Calculated properties

Q: What does PET-OMat-S (machine-learned potential) give for ScIn2GaO6 (space group P-6m2) (at 8 GPa)?
A: The mean atomic volume is 12.1 Å³/atom.

Task: estimate the DFT-r2SCAN result for hexagonal MoSi₂.
Answer: mean atomic volume 13.4 Å³/atom
As measured, MoSi2 (I4/mmm) has a volume of 13.42 Å³/atom (diffraction).

Q: What does PET-OMAD-S (machine-learned potential) give for InGaO3 (space group Cm) (+3% uniaxial strain along [010])?
A: The mean atomic volume is 12.2 Å³/atom.
As measured, unstrained InGaO3 (P63/mmc) has a volume of 11.42 Å³/atom (diffraction).

Q: What does PET-OMAD-S (machine-learned potential) give for CSi2N4 (space group P21/m)?
A: The mean atomic volume is 9.0 Å³/atom.

Task: estimate the PET-OMAD-S (machine-learned potential) result for the magnesium aluminum nitride Mg₃Al₂N₄ (space group C2/c).
Answer: mean atomic volume 10.8 Å³/atom

Task: estimate the PET-OMat-S (machine-learned potential) result for Si3C2Ge (space group Imm2) (-3% biaxial strain in the (001) plane).
Answer: mean atomic volume 12.8 Å³/atom

Q: What does PET-OMat-S (machine-learned potential) give for Al4NSb3 (space group Amm2)?
A: The mean atomic volume is 24.0 Å³/atom.

Q: What does DFT (LDA) give for PbSiC₂ (space group P3m1) (-1.5% biaxial strain in the (10-10) plane)?
A: The mean atomic volume is 13.4 Å³/atom.

Q: What does DFT-PBEsol give for the copper bismuth sulfide CuBiS₃ (space group R3̄c) (at 6 GPa)?
A: The mean atomic volume is 17.9 Å³/atom.

Task: estimate the DFT-PBE result for In3Ga2P3As2 (space group R3m) (at 3 GPa).
Answer: mean atomic volume 24.5 Å³/atom

Task: estimate the r²SCAN+D3(BJ) result for the copper tin zinc oxide CuSn₂ZnO₄ (space group P4mm) (at 2 GPa).
Answer: mean atomic volume 13.6 Å³/atom

Task: estimate the SevenNet-0 (machine-learned potential) result for In3AsSb2 (space group I4/mmm) (-1.5% biaxial strain in the (001) plane).
Answer: mean atomic volume 26.7 Å³/atom